According to r2SCAN, WMn3B4 [Pm] has a cell volume per atom of 9.1 Å³/atom.
At the HSE06 level, Cu2HgSiTe2S2 [C2] shows an E_form of -0.35 eV per atom.
At the r2SCAN level, La5Pb3C [P6_3/mcm] (remark: the magnetic order is undecided) shows a highest magnetic moment on any atom of 0.13 Bohr magnetons, a magnetisation μ0M of 0.05 T and a modulus of the electron spin polarization P(EF) of 46 %.
At the r2SCAN level, vacancy-ordered double perovskite rubidium hexachlorostannate [Fm-3m] shows a compression modulus of 14 GPa.
According to r²SCAN+rVV10, KScP4O12 [C2/c] has a magnetic moment of 0.00 μB/atom.
At the r²SCAN+U level, SrNiF4 [Cmc2_1] shows a theoretical density of 4.59 g cm⁻³ and a decomposition energy ΔEd (compound minus competing phases) of 14 meV atom⁻¹.
According to r²SCAN+rVV10, matlockite (lead chlorofluoride) [P4/nmm] has a shear modulus of elasticity of 23 GPa and a Young's modulus of elasticity of 61 GPa.
At the r2SCAN level, diamond cubic silicon [Fd-3m] shows a magnetic moment of 0.00 μB/atom.
According to r2SCAN, Pt3AuB [P-62m] has an E_form of -0.16 eV per atom.
According to r²SCAN+rVV10, Na2H4TeO6 [C2/c] has an E_form of -1.39 eV per atom.
According to r²SCANh, zinc-blende mercury telluride (no spin) has a theoretical density of 7.75 g cm⁻³. In experiments on HgTe (coloradoite, F-43m), the density is 8.04 g/cm³.
At the phonons alone in r²SCAN, at 300 K level, ScCuSi [Pnma] shows an electron mean free path λ at room temperature (r2SCAN) of 7.4 nm.
At the HSE06+D3 level, Ge2Te3 [P-31m] shows a computed energy band gap of 0.00 eV.
According to r²SCAN's bands fitted to HSE06's (with spin-orbit coupling), Cs2TiO3 (cesium metatitanate) [Cmcm] has a band gap Eg used in the calculation (HSE06 including spin–orbit interaction, overlap counted as negative) of 5.02 eV.
At the r2SCAN level, half-Heusler ZrCoSb shows a κL along a at room temperature (BTE, r2SCAN) of 25.85 W m⁻¹ K⁻¹, a r2SCAN lattice thermal conductivity κL in the b direction at room temperature from the phonon Boltzmann equation of 25.85 W m⁻¹ K⁻¹, a phonon thermal conductivity along the c axis at room temperature from r2SCAN Boltzmann transport calculations of 25.85 W m⁻¹ K⁻¹, a cutoff MFP giving half of the total lattice thermal conductivity at room temperature by the BTE with the r2SCAN meta-GGA of 42.5 nm, an isotope-pure κph at room temperature, averaged over directions (BTE, r2SCAN) of 27.32 W m⁻¹ K⁻¹ and a relative weight of four-phonon processes in the scattering of heat-conducting phonons at room temperature (r2SCAN Boltzmann transport) of 5.0 %. Experiment gives it a thermal conductivity of 15 W/(m K) (300 K) and a thermal conductivity of 19 W/(m K) (polycrystal, 295 K).
At the anisotropic Eliashberg theory in r²SCAN level, Ti2AlGe3 [Amm2] shows an anisotropic Eliashberg Tc with the r2SCAN functional (incl. SOC correction, if any) of 0.0 K.
At the perturbation theory (r²SCAN) level, ThSe2 [Pnma] shows a high-frequency dielectric constant used as input to AMSET of 9.9.
According to r2SCAN, SrB2O4 (strontium metaborate) [Pbcn] has an E_form of -2.92 eV per atom.
According to MPB, on r²SCAN with the gap of G0W0@r²SCAN, Ba4Zr3O10 [I4/mmm] (gap: G0W0, wavelength: 633, height: 127) has a minimum pitch between two waveguides at 633 nm of 1147 nm.
According to r2SCAN, K2PbO3 (potassium plumbate) [Cmc2_1] (gap: own, wavelength: 589, thickness: 500) has a computed absorption onset offset E_onset − Eg of 0.08 eV, a computed Kane energy at the minimum direct band gap of 0.52 eV, a refractive index at 589 nm of 1.98 and a birefringence value (Δn) at λ = 589 nm of 0.117.
At the r2SCAN level, the (02-21) Sc3Mo4 surface [R-3m] shows a workfunction of 3.43 eV.
According to anisotropic Eliashberg theory in r²SCAN, NdRhCu [Pnma] (spin-orbit: if heavy) has an anisotropic Eliashberg Tc with the r2SCAN functional (incl. SOC correction, if any) of 0.0 K.
According to r²SCAN with independent particles and HSE06's gap, at long wavelengths, kesterite Ag2ZnGeS4 [I-4] has a long-wavelength birefringence in the independent-particle approximation of 0.041 and a n(0) (IPA) of 2.45.
According to HSE06, geikielite (MgTiO3) [R-3] has a largest principal value of the lattice thermal conductivity tensor at room temperature (HSE06, phonon BTE) of 11.47 W m⁻¹ K⁻¹.